PBEsol predicts that SrLi₂PtPb [I4mm] has a volume of 22.5 Å³/atom.
r2SCAN predicts that LaAl2Si2 [P-3m1] (+3% biaxial strain in the (0001) plane) has a volume of 22.6 Å³/atom.
Experiment gives unstrained PbTe (Fm-3m) a volume of 33.36 Å³/atom (120 K, diffraction). r2SCAN predicts that PbTe (lead(II) telluride) [P6₃/mmc] (uniaxially strained by -1.6% along [112̄0]) has a volume of 35.2 Å³/atom.
Measurements on unstrained MnGa2Se4 (I-4) find a volume of 24.76 Å³/atom (diffraction). PET-OMat-S (machine-learned potential) predicts that defect chalcopyrite manganese gallium selenide (biaxially strained by -3.6% in the (001) plane) has a volume of 24.9 Å³/atom.
N12 predicts that MgGeN₂ (magnesium germanium nitride) [R3̄m] (biaxially strained by +1.5% in the (101̄0) plane) has a volume of 9.4 Å³/atom.
HSE06 gives Ni₂Sn [Fd3̄m] a volume of 13.7 Å³/atom.
vdW-DF3-opt1 predicts that Sr3ZnN2O [P4/mmm] has a volume of 18.0 Å³/atom.
r2SCAN gives SrReGe [P4/nmm] a volume of 25.7 Å³/atom.
r2SCAN predicts that InAlP2 [P3m1] (+1.5% biaxial strain in the (0001) plane) has a volume of 23.5 Å³/atom.
r2SCAN gives Na₂PbCdCl₆ [R3] (uniaxially strained by +1.5% along [11̄00]) a volume of 26.7 Å³/atom.
r2SCAN gives RuAl2 [I4/mmm] (-1.5% uniaxial strain along [110]) a volume of 13.6 Å³/atom.
PBEsol predicts that TiRuCN [R-3m] has a volume of 9.7 Å³/atom.
r2SCAN gives antiperovskite Y₃SnC a volume of 23.3 Å³/atom.
PET-OMat-S (machine-learned potential) predicts that Y₆In₂GaP₃ [C2/m] (biaxially strained by +0.5% in the (010) plane) has a volume of 25.9 Å³/atom.
vdW-DF-C09 predicts that ordered SrHg₂Al₀.₅In₀.₅Si [C2] has a volume of 23.1 Å³/atom.
PBEsol predicts that GaBAs2 [P3m1] (+1.2% biaxial strain in the (0001) plane) has a volume of 18.3 Å³/atom.
LDA predicts that MoIn₄ [Im3̄m] has a volume of 24.2 Å³/atom.
BEEF-vdW predicts that Sc₂NiAg [P4/mmm] has a volume of 18.3 Å³/atom.
PBEsol gives ordered AgInTe₀.₅Se₁.₅ [C2] a volume of 28.6 Å³/atom.
PET-OMAD-S (machine-learned potential) gives ordered Mg₀.₅Cd₀.₅S₀.₂₅Te₀.₇₅ [Cm] (under 1 GPa) a volume of 30.2 Å³/atom.
HSE06 gives MgSrNF [R3m] (remark: doubtful: two programs disagree under PBEsol) a volume of 18.8 Å³/atom.
In experiments on unstrained TiCu2Al (Fm-3m), the volume is 13.66 Å³/atom (diffraction). PBEsol gives L21 TiCu₂Al (biaxially strained by -0.8% in the (001) plane) a volume of 13.2 Å³/atom.
r2SCAN predicts that ZrTiAg [I4mm] (uniaxially strained by -1% along [100]) has a volume of 19.1 Å³/atom.
SG4 predicts that ordered Cd₂PtIn₀.₅Al₀.₅ [P6̄m2] has a volume of 19.0 Å³/atom.
r2SCAN+SOC gives Ti₂VGeSi₅ [C2] a volume of 13.8 Å³/atom.
r2SCAN gives ordered In₀.₅Ga₀.₅P₀.₅Sb₀.₅ [R3m] a volume of 27.3 Å³/atom.
PBEsol predicts that Na₂LiRhH₆ [P3̄m1] (biaxially strained by +1.6% in the (0001) plane) has a volume of 11.9 Å³/atom.
HISS gives HfZr₂Ag [P4/mmm] a volume of 21.7 Å³/atom.
MS0 gives La₂NiZn [Amm2] (biaxially strained by +3% in the (001) plane) a volume of 25.5 Å³/atom.
LDA predicts that YPdZnSi₂ [I4̄m2] has a volume of 16.1 Å³/atom.
r2SCAN+rVV10 gives Y2NiZnSi2 [Pmm2] (at 10 GPa) a volume of 17.0 Å³/atom.
In experiments on Ti2ReB2 (P4/mbm), the volume is 11.09 Å³/atom (diffraction). PET-MAD-S 1.6 (machine-learned potential) predicts that Ti₂ReB₂ [P4/mbm] has a volume of 11.2 Å³/atom.